Calculated properties

MnS2 (space group R-3m), on the lattice of TiS2 by HSE06 → computed E_gap 0.6 eV [lab value: unstrained MnS2 (Pa-3): band gap = 2.0 eV (approximate value quoted from Zhou et al.)]
FeRh2In (space group P4/mmm), spins up-up-down by r²SCAN → computed E_gap 0.0 eV